SnPb3Ge4Si4 (space group #1) / PBEsol / volume 26.0 Å³/atom
Au2BrCl (space group #109) / r²SCAN / volume 27.6 Å³/atom
palladium lead germanide Pd2PbGe (space group #31) / PBE / volume 19.6 Å³/atom
intermetallic NiZnAl4 (space group #97) / r²SCAN / volume 14.5 Å³/atom
lanthanum rhodium silicide LaRhSi3 (space group #107) / PBE / volume 18.2 Å³/atom
GeSi4C5 (space group #8) / GFN1-xTB (tight binding) / volume 11.5 Å³/atom
intermetallic Y2CuAu (space group #225) / PBE / volume 22.4 Å³/atom
GeSiO4 (space group #4) / PBEsol / volume 14.8 Å³/atom
MnP-type PtGe (space group Pnma) / PBEsol / volume 16.2 Å³/atom [measured: volume = 16.08 Å³/atom (diffraction)]
tungsten molybdenum sulfide W2MoS6 (space group #8) / PBE+D3(BJ) / volume 17.3 Å³/atom
PdSb2 (space group Pa-3) / SevenNet-l3i5 (machine-learned potential) / volume 23.6 Å³/atom [measured: volume = 22.51 Å³/atom (diffraction)]
lithium copper chloride Li3Cu2Cl5 (space group #12) / PBEsol / volume 19.1 Å³/atom